Computed values

Zn5SSe4 (I-4) | HISS | calculated Eg^dir: 3.040 eV [measured: ZnS0.2Se0.8 (P63mc): band gap = 2.84 eV (nanostructure, UV-vis absorption edge)]
MgIn2HfO6 (R3), -3% axial strain in the [11-20] direction | r2SCAN | calculated Eg^dir: 3.256 eV
Sr4SbTe2Cl (I4/mmm) | HSE06 | calculated Eg^dir: 1.805 eV
Ca2InGaAs2 (P4mm), pressure: 3 GPa | HISS (remark: without LO-TO splitting) | ω_max(Γ): 285 cm^-1